DFT results

PBEsol run on alpha-Sm (space group R-3m, #166) finished: sound velocity, longitudinal = 3.03 km/s, transverse acoustic velocity = 1.76 km/s, T_Debye = 183 K [measured: longitudinal speed of sound 2.875 km/s (293 K), transverse speed of sound 1.618 km/s (293 K), Debye temperature 169 K (α, 0 K, from elastic constants)]
G₀W₀@r²SCAN, plus r²SCAN's shift by spin-orbit coupling run on SrZrO3 (space group Pnma), on the r2SCAN structure finished: computed band gap E_g = 5.9 eV
HSE06, Reuss's bound, as under hydrostatic pressure run on Cd2SiO4 (space group Fddd, #70) finished: bulk modulus = 114 GPa [measured: bulk modulus 119.2 GPa (single crystal, 298 K, single-crystal X-ray diffraction in a diamond-anvil cell to 9.51 GPa)]
HSEsol run on NbSe3 (space group P21/m, #11) (remark: perhaps far from converged in the k-mesh) finished: elastic tensor component C33 = 91.0 GPa, elastic tensor component C44 = 36.6 GPa, elastic tensor component C66 = 14.0 GPa
MS2 run on cubic CsSnCl3 finished: atomic volume = 35 A^3/atom [measured: volume 33.35 Å³/atom (diffraction)]
DD-r²SCANH run on zinc-blende MgS, on the r2SCAN structure finished: computed band gap E_g = 5.7 eV
HSE06+D3 run on D024 ZrPd3 (space group P63/mmc, #194) finished: formation enthalpy = -1.0 eV/atom [measured: formation enthalpy -337.6 kJ/mol (powder, direct synthesis calorimetry)]
diffusion Monte Carlo run on brucite Mg(OH)2 (space group P-3m1, #164), on the r2SCAN+rVV10 structure finished: binding energy per atom relative to free atoms = 4.27 eV/atom [measured: cohesive energy 2007 kJ/mol (standard enthalpy of atomisation)]
SCAN run on diamond-cubic Ge (space group Fd-3m, #227) finished: atomic volume = 23 A^3/atom [measured: volume 22.63 Å³/atom (diffraction)]
LAK run on 1T-TiSe2 finished: formation enthalpy = -1.2 eV/atom
revPBE run on Ba2V2Te2O11 (space group P21/m, #11) finished: atomic volume = 18 A^3/atom [measured: volume 16.18 Å³/atom (293 K, diffraction)]
r²SCAN+D4 run on orthorhombic Sb2Se3 (space group Pnma) (remark: the highest of several in any direction) finished: ν_LO(Γ) = 232 cm-1